| Formula | Space group | Case | Functional | Remark | Result | expt. |
|---|---|---|---|---|---|---|
| niobium platinum silicide (NbPtSi) | Pnma, no. 62 | cell setting with b < a < c | r²SCAN | - | lattice constant a 6.464 Å; lattice constant b 3.819 Å; lattice constant c 7.385 Å | a = 6.411, b = 3.817, c = 7.356 Å (diffraction, on the paper's own axes) |
| polar orthorhombic (space group No. 29) ZrO2 with Si on 3.12% of cation sites and uncompensated V_O on 1.56% of the O sublattice | - | stress-free, Zr31SiO63 SQS supercell, one configuration | GGA-PBEsol | not checked against measurements | lattice constant a 5.254 Å; lattice constant b 5.036 Å; lattice constant c 5.041 Å | - |
| polar o-HfO2 with 6.25% of the cations replaced by Sc and 1.56% of the O sites left vacant as compensation | - | (001) layer biaxially strained by +1%, one Hf30Sc2O63 quasirandom cell, no configurational averaging | GGA-PBEsol | not checked against measurements | lattice constant a 5.273 Å; lattice constant b 5.068 Å; lattice constant c 5.022 Å | - |
| polar o-HfO2 with 3.12% of the cations replaced by Ca and 1.56% of the O sites left vacant as compensation | - | (001) layer biaxially strained by 0%, one Hf31CaO63 quasirandom cell, no configurational averaging | r²SCAN | not checked against measurements | lattice constant a 5.251 Å; lattice constant b 5.034 Å; lattice constant c 5.078 Å | - |
| cell of 16 MgO formula units in the NaCl structure with 4 Be substituting for Mg | - | one quasi-random cell, (111) film clamped to the lattice of TiN, space group P1, pseudocubic axes a ≤ b ≤ c | r2SCAN+rVV10 | not checked against measurements; for one orientation of the dopants | lattice constant a 4.181 Å; lattice constant b 4.193 Å; lattice constant c 4.215 Å; volume per formula unit 18.44 Å³; largest deviation of a cell angle from 90° 2.4 degrees | - |
| Y-substituted wurtzite Ga0.75Sc0.25N (16.7% cation-site substitution) | - | stress-free, Ga28Sc12Y8N48 SQS supercell, one configuration | r2SCAN+rVV10 | not checked against measurements | lattice constant a 3.392 Å; lattice constant c 5.195 Å | - |
| polar orthorhombic (Pca21) ZrO2 with Ce on 6.25% of the cation sites | - | (111) film at +3% biaxial strain, one quasi-random Zr30Ce2O64 cell | r²SCAN | not checked against measurements | lattice constant a 5.374 Å; lattice constant b 5.169 Å; lattice constant c 5.170 Å | - |
| polar o-ZrO2 with 3.12% of the cations replaced by Sr and 1.56% of the O sites left vacant as compensation | - | (001) layer biaxially strained by +3%, one Zr31SrO63 quasirandom cell, no configurational averaging | DFT-LDA | not checked against measurements | lattice constant a 5.379 Å; lattice constant b 5.172 Å; lattice constant c 4.958 Å | - |
| layered hexagonal AlN co-doped with 8.33 cat% Mg and 8.33 cat% Si, held flat | - | stress-free, Al40Mg4Si4N48 SQS supercell, one configuration | r²SCAN | not checked against measurements | lattice constant a 3.301 Å; lattice constant c 4.137 Å | - |
| wurtzite ZnO co-doped with Li (8.33% of cation sites) and Al (8.33% of cation sites) | - | stress-free, Zn40Li4Al4O48 SQS supercell, one configuration | DFT-LDA | not checked against measurements | lattice constant a 3.169 Å; lattice constant c 5.100 Å | - |
| zb-AlN:B with B on 8.33% of cation sites | - | stress-free, Al44B4N48 SQS supercell, one configuration | r²SCAN | not checked against measurements | lattice constant a 4.311 Å | - |
| perovskite-type SrTiO3 in which germanium replaces 1 of the titanium atoms in 4 formula units | - | P4/m phase, no external stress, a ≤ b ≤ c in pseudocubic notation | GGA-PBEsol | not checked against measurements | lattice constant a 3.862 Å; lattice constant b 3.862 Å; lattice constant c 3.878 Å; volume per formula unit 57.83 Å³; mean bond angle at the anions that join octahedra 174.7 degrees | - |
| layered hexagonal AlN co-doped with 8.33 cat% B and 8.33 cat% Lu, held flat | - | stress-free, Al40B4Lu4N48 SQS supercell, one configuration | DFT-LDA | not checked against measurements | lattice constant a 3.278 Å; lattice constant c 4.215 Å | - |
| anatase-type TiO2 | - | (112) epilayer, biaxial strain +3%, SG C2/c, parent anatase axes, a ≤ b | DFT-LDA | not checked against measurements | lattice constant a 3.755 Å; lattice constant b 3.755 Å; lattice constant c 9.636 Å; volume per formula unit 33.88 Å³; largest deviation of a cell angle from 90° 3.1 degrees | - |
| Sc-substituted wurtzite GaN (8.33% cation-site substitution) | - | (0001) layer biaxially strained by +2%, one Ga44Sc4N48 quasirandom cell, no configurational averaging | r²SCAN | not checked against measurements | lattice constant a 3.277 Å; lattice constant c 5.137 Å | - |
| Pca2_1 ZrO2:(Al,Ga) with 6.25% Al and 6.25% Ga on the cation sublattice and 3.12% charge-compensating V_O on the O sublattice | - | stress-free, Zr28Al2Ga2O62 SQS supercell, one configuration | GGA-PBEsol | not checked against measurements; the polar phase is strongly distorted | lattice constant a 5.247 Å; lattice constant b 5.028 Å; lattice constant c 5.059 Å | - |